Calculated properties

zinc-blende FeN in F-43m; r2SCAN (remark: doubtful); atomic volume: 9.3 A^3/atom [measured: volume = 9.99 Å³/atom (diffraction)]
B₂PN in P-4m2, -2.4% biaxial strain in the (001) plane; PBEsol; atomic volume: 8.3 A^3/atom
alpha-MoCl₃, -2.4% biaxial strain in the (001) plane; rVV10; atomic volume: 22.0 A^3/atom [measured: unstrained MoCl3 (C2/m): volume = 22.22 Å³/atom (diffraction)]
ZrS₂ in P4₂/nmc; GFN1-xTB (tight binding); atomic volume: 21.0 A^3/atom